First-principles data

tetragonal Ti₂Ni₃ (I4/mmm); r2SCAN; volumetric mass density 7.14 g/cm³; energy above the convex hull of competing phases 21 meV atom⁻¹; cohesive energy per atom 5.07 eV atom⁻¹; N(E_F) 0.58 per eV per atom
Zr2O3S (P4/nmm); PBE; volumetric mass density 5.80 g/cm³; energy above the convex hull of competing phases 50 meV atom⁻¹; cohesive energy per atom 7.05 eV atom⁻¹
triclinic MgS₂O₇ (P-1); DD-r2SCANH; DD-r2SCANH minimum direct gap minus fundamental gap 0.00 eV
monoclinic C₆HO₆N₃Br₂ (C2); r2SCAN+D4; magnetization M 0.00 Bohr magnetons per atom
monoclinic Fr₂KYCl₆ (C2/m); r2SCAN0; magnetization M 0.00 Bohr magnetons per atom
tetragonal La₂HgSb₄ (P-4m2); r2SCAN; bulk elastic modulus 57 GPa
Mn5Fe2O8 (I-4m2); r2SCAN+U; E_form -1.80 eV atom⁻¹
rhombohedral WMoCl₆ (R3), transition: Curie; r2SCAN linear response, Monte Carlo; linear-response Curie temperature T_C 202 K
tetragonal Fe₂WO₆ (I4₁/amd); PBE; E_form -0.44 eV atom⁻¹
Ca(HSO4)2·H2O (C2/c); r2SCAN+rVV10; V/N 11.8 Å³ per atom
tetragonal ZnAs₂ (I4₁22); r2SCAN+rVV10; magnetization M 0.00 Bohr magnetons per atom
tetragonal KMnF₃ (I4/mcm); r2SCAN; V/N 14.6 Å³ per atom [measured: KMnF3 (Pm-3m): volume = 14.66 Å³/atom (190 K, diffraction)]